Compound & Space group & expt. & Theory & Volume [Å³/atom] \\
\hline
CsK3Ag4Ti2Te8 & No. 38 & - & r²SCAN & 34.3 \\
Ti3Co3Si2Ge & No. 174 & - & LDA & 12.5 \\
Hf3TiS8 & No. 10 & - & r2SCAN+D3(BJ) & 21.4 \\
neodymium cuprate (Nd2CuO4) & No. 139 & volume = 13.53 Å³/atom (diffraction) & SevenNet-l3i5 (machine-learned potential) & 13.9 \\
Mg2ZnO3 & P21/m & - & PBEsol & 9.5 \\
In4P3N & P-43m & - & PET-MAD-S 1.6 (machine-learned potential) & 22.8 \\
Cd3HgSeTe3 & No. 8 & - & Stillinger-Weber (force field) & 32.3 \\
face-centered cubic magnesium & - & Mg (P63/mmc): volume = 23.79 Å³/atom (diffraction) & r2SCAN+D4 & 22.5 \\
TaRu3 & Pm-3m & - & PBEsol & 14.3 \\
W2TiSnS8 & C2/m & - & PET-OMAD-S (machine-learned potential) & 19.8 \\
Sc4InGa & No. 187 & - & LDA & 20.3 \\
LaCoO3 & R-3c & LaCoO3 (Pm-3m): volume = 11.15 Å³/atom (diffraction) & PBE & 11.3 \\